Simulation summary

Crystal, Space group, System, Method, Remark, Highest phonon wavenumber at q = 0 (without LO–TO splitting) [cm^-1], lab value
L12 MnNi3, Pm-3m, -1.6% biaxial strain in the (001) plane, MEAM (force field), without LO-TO splitting, 332, -
Bi₂O₂Se, "I4/mmm, No. 139", -, DFT (LDA), without LO-TO splitting, 442, -
Mn2GaC, P63/mmc, on the lattice of Mo2GaC, DFT (r2SCAN), without LO-TO splitting, 502, -
Cd₄S₃Te, "Cm, No. 8", -, HSEsol+SOC, without LO-TO splitting, 289, -
HgPbSe₂, "Pmc2₁, No. 26", -, DFT-PBEsol, without LO-TO splitting, 182, -
Sn4PbGeS2Te4, Cm, -, DFT-PBEsol, without LO-TO splitting, 215, -
InSb, P4/nmm, on the lattice of InBi, r²SCAN+D3(BJ), without LO-TO splitting, 157, "unstrained InSb (F-43m): highest zone-centre phonon 179.5 cm⁻¹ (300 K, THz-TDS and far-FTIR reflectivity)"
CsAcSe₂, "P6₃/mmc, No. 194", -, DFT-PBEsol, without LO-TO splitting, 164, -
SrCaPb₂O₆, "Pmc2₁, No. 26", constrained to the SrCaTi₂O₆ lattice, DFT (r2SCAN), without LO-TO splitting, 811, -
PtIr₂Cu₃, "P6̄m2, No. 187", constrained to the PtNi₂Cu₃ lattice, MACE-MPA-0 (machine-learned potential), without LO-TO splitting, 274, -
NaAgZnSiTe₄, "I4̄, No. 82", -, PET-OMat-S (machine-learned potential), without LO-TO splitting, 333, -
Si₃Ni₂, "I4/mmm, No. 139", -, DFT (r2SCAN), without LO-TO splitting, 482, -